Computed values

crystal, symmetry, system, functional, result, measured
Bi₂Na, Cmcm, spin polarization neglected, r2SCAN+rVV10, D_calc 8.33 g/cc; cohesive energy E_c 2.25 eV/atom; N(E_F) 0.48 per eV per atom, -
MgCsH₃, P6₃/mmc, -, r2SCANh, calculated minimum vertical gap between the valence and conduction bands 4.47 eV; D_calc 2.89 g/cc, -
Al₃O₃N, R3̄m, -, DFT (r2SCAN), formation energy per atom -2.77 eV/atom, -
Zr4TeS11, Pm, carriers: holes, "HSE06 with spin-orbit coupling where it matters, averaged at 300 K, over all directions", avg. m_h* at the HSE06 level 0.36 m_0, -
RuTh₃AsO₅, P4/nmm, -, DFT (r2SCAN), net magnetic moment μ 0.00 μB/atom, -
Sc₃Cu₅Se₇, P3, -, r2SCAN+rVV10, B_0 78 GPa, -
WSb₂O₆, Pmn2₁, -, DFT (r2SCAN), D_calc 6.72 g/cc; energy above the convex hull of competing phases 21 meV atom⁻¹; cohesive energy E_c 5.16 eV/atom, "WSb2O6 (tungstibite, P21212): density 6.9 g/cm³ (single crystal)"
BeHfSe2, P63mc, -, r2SCAN+rVV10, D_calc 7.88 g/cc; energy above the convex hull of competing phases 218 meV atom⁻¹; cohesive energy E_c 4.97 eV/atom, -
GaBe₂CuTe₄, I4̄, -, a fit to the RPA's screening (on r2SCAN's bands), inverse screening length μ 1.20 Å⁻¹, -
AlRb₅O₄, Pca2₁, -, DFT (r2SCAN), D_calc 3.83 g/cc; energy above the convex hull of competing phases 30 meV atom⁻¹; cohesive energy E_c 3.64 eV/atom, -
ordered Ga₀.₇₅Al₀.₂₅N, I4̄2m, -, DFT (r2SCAN), net magnetic moment μ 0.00 μB/atom, -
MgGeO3, R3c, -, hybrid DFT (HSE06), calculated minimum vertical gap between the valence and conduction bands 4.81 eV; D_calc 5.12 g/cc; energy above the convex hull of competing phases 87 meV atom⁻¹, "MgGeO3 (Pbca): optical gap 5.68 eV (polycrystal, 295 K, diffuse reflectance); MgGeO3 (ilmenite, R-3): density 4.97 g/cm³"
IrP₂ (iridium diphosphide), C2/c, -, evGW0, calculated band gap 1.14 eV, IrP2 (P21/c): optical gap 1.1 eV (298 K)
BaLaAlO4, P212121, temperature: 600, hybrid DFT (HSE06), "highest principal lattice thermal conductivity at 600 K from the Peierls–Boltzmann equation with the HSE06 hybrid functional 1.32 W m-1 K-1; mean lattice contribution to the thermal conductivity at 600 K with all elements monoisotopic (Boltzmann equation, HSE06) 1.30 W m-1 K-1; relative contribution of four-phonon processes to the scattering of heat-carrying modes at 600 K, from the Boltzmann transport equation with HSE06 13.1 %; phonon mean-free-path at a normalised accumulated thermal conductivity of 0.5 at 600 K (Peierls–Boltzmann equation, HSE06) 8.8 nm; BTE-calculated a-axis lattice thermal conductivity κ_L at T = 600 K at the HSE06 level 1.26 W m-1 K-1; bb component of the lattice thermal conductivity tensor at 600 K (BTE with HSE06 force constants) 1.31 W m-1 K-1", -
FeCo6Ni, Fm-3m, -, DFT (r2SCAN), B_0 206 GPa, -
V₂Ba₂O₅, P4/mmm, -, DFT (r2SCAN), plasma energy (minimum over polarisation directions) 1.33 eV; ratio of the two largest principal plasma energies (smaller/larger) 1; flat-surface absorptance averaged over the solar spectrum 65 %; visible light transmission (VLT) at 10 nm film thickness 76 %; plasmonic FOM (−Re ε/Im ε) at 633 nm 0.00; R at 633 nm 18 %, -